Computed values

compound	space group	case	method	remark	CBM effective mass [mₑ]	experiment
carbon diselenide	P42/mnm	-	MS2	-	1.37	-
Cu2HgSiS2Se2	Fmm2	-	r2SCAN	-	0.14	-
rubidium tellurate	I4/mmm	-	PBEsol	-	0.67	-
InGaCdO4	R3m	on the lattice of InGaZnO4	LDA	-	0.20	-
Ca2OF2	P-3m1	-	TASK	-	1.10	-
HgGaF5	Immm	-	PBEsol	-	0.38	-
rhombohedral cadmium metastannate	-	-2.4% uniaxial strain along [1-100]	r2SCAN	-	0.21	-
Pb2CdS2Se	Imm2	-	r2SCAN	doubtful	0.19	-
TiSn3O8	Immm	-	HSE06	doubtful	0.43	-
ordered Pb2CdO2Br0.5Cl1.5	P1	-	HSE06	-	0.46	-
Sc2MgGeO5	P3m1	-	rev-vdW-DF2	-	1.39	-
ordered Mg0.125Cd0.875Te	I-42m	-	PBEsol	-	0.07	-
La2ScInO6	P21/c	at 3 GPa	PBEsol	-	0.62	-
Sb4O2S2TeSe	P-1	P-1 order with 100% unlike pairs	r2SCAN-L	-	0.28	-
Zr2Pd2InP	I-42d	-	PBEsol	doubtful	0.48	-
C9H5N	P-1	at 2 GPa	HISS	doubtful	2.29	-
monoclinic yttrium(III) oxide	C2/m	+4.5% biaxial strain in the (010) plane	r2SCAN	-	1.15	-
elemental fluorine	R-3m	at 4 GPa	r2SCAN+D4	-	1.37	-
InGaP2	P3m1	-0.75% biaxial strain in the (0001) plane	GLLB-SC	-	0.12	InGaP2 (alloy, F-43m): electron mass = 0.092 m_e (film, optically detected cyclotron resonance)
AgAu3Ga4O8	R-3m	-	r2SCAN	-	0.51	-
C12H16NiO2Se8	P-1	on the lattice of C12H16NiO2S8	HISS	-	1.72	-
WO3	P4/nmm	+6.75% shear strain between [100] and [001]	PBEsol	doubtful	0.24	unstrained WO3 (P21/c): electron mass = 0.9 m_e (298 K, approximate value)
ordered CdSe0.25S0.25Te0.5	I-4	-	r2SCAN	-	0.10	-
MgZnSe2	R3m	+1.6% biaxial strain in the (10-10) plane	PBEsol	-	0.13	-